Calculations on MnGeO3 [Pbca] with vdW-DF2 yield a lattice constant a of 5.622 Å, a lattice constant b of 19.805 Å and a lattice constant c of 9.506 Å. In experiments on it, a = 5.477, b = 19.267, c = 9.248 Å (diffraction, on the paper's own axes).